DFT results

ScMn2Pd9 (P4/mmm) by r2SCAN meta-GGA => bulk modulus K 161 GPa
orthorhombic Na2SrN6 (Immm) by r2SCAN meta-GGA => bulk modulus K 39 GPa
cubic Mn3GaO6 (Ia-3) by r2SCAN meta-GGA => bulk modulus K 194 GPa
triclinic Pb2Ti3SnW3O18 (P-1) by r2SCAN meta-GGA => bulk modulus K 116 GPa
Ca2Pd6Be (Fm-3m) by r2SCAN meta-GGA => bulk modulus K 113 GPa
Ti5Al2C3 (R-3m) by r2SCAN meta-GGA => bulk modulus K 159 GPa
rhombohedral Bi6TaO12 (R-3) by r²SCAN+rVV10 => bulk modulus K 91 GPa
monoclinic RbBaYSe3 (C2/m) by r2SCAN meta-GGA => bulk modulus K 39 GPa
monoclinic TiWO5 (C2/m) by r2SCAN meta-GGA => bulk modulus K 152 GPa
tetragonal Tl2In2GaPb5 (P4/mmm) by DFT (PBEsol) => bulk modulus K 45 GPa
gallium(III) arsenide (GaAs) by r2SCAN meta-GGA => bulk modulus K 72 GPa; vs lab value: bulk modulus 75 GPa (cubic)
trigonal K2Ba3Ta2W2O15 (P-3m1) by r2SCAN meta-GGA => bulk modulus K 87 GPa
tetragonal La5Sn3O (I4/mcm) by r²SCAN+rVV10 => bulk modulus K 49 GPa
Bi4CuGeIr7Te3Se8 (R3) by r2SCAN meta-GGA => bulk modulus K 120 GPa
rhombohedral K4RuF6 (R-3c) by r2SCAN meta-GGA => bulk modulus K 38 GPa
tetragonal Sc4Pd3AuHg4 (P4mm) by r2SCAN meta-GGA => bulk modulus K 113 GPa
rhombohedral Sr3SnS4 (R3m) by r²SCAN+rVV10 => bulk modulus K 48 GPa
Cu2Ta4O11 (C2221) by r²SCAN+U => bulk modulus K 185 GPa
tetragonal barium molybdate(VI) by r²SCAN+U => bulk modulus K 63 GPa; vs lab value: bulk modulus 56 GPa (scheelite, high-pressure synchrotron powder X-ray diffraction)
hexagonal Cu3Sc2AlO6 (P63/mcm) by r²SCAN+U => bulk modulus K 158 GPa
MoTc2Si (P4/mmm) by DFT (PBEsol) => bulk modulus K 290 GPa
monoclinic As2Se2S (C2/m) by r²SCAN+rVV10 => bulk modulus K 25 GPa
triclinic CuNi8F24 (P1) by r2SCAN meta-GGA => bulk modulus K 60 GPa
SiO2 (P42/nmc) by r2SCAN meta-GGA => bulk modulus K 209 GPa; vs lab value: SiO2 (amorphous, silica glass): bulk modulus 37 GPa
rhombohedral Co2PdSn4 (R-3m) by DFT (PBEsol) => bulk modulus K 121 GPa
monoclinic AcBi2 (P21/c) by r²SCAN+rVV10 => bulk modulus K 46 GPa
hexagonal HfCoSn (P-62m) by r2SCAN meta-GGA => bulk modulus K 149 GPa
orthorhombic V2SiSe4 (Pnma) by r2SCAN meta-GGA => bulk modulus K 61 GPa
cubic Cs7CuPb8 (Pa-3) by r²SCAN+rVV10 => bulk modulus K 13 GPa
ZnGa3 (Pm-3m) by r2SCAN meta-GGA => bulk modulus K 65 GPa
rhombohedral KScS2 (R-3m) by r²SCAN+rVV10 => bulk modulus K 56 GPa
tetragonal Ag2BeGeTe4 (I-4) by r²SCAN+rVV10 => bulk modulus K 51 GPa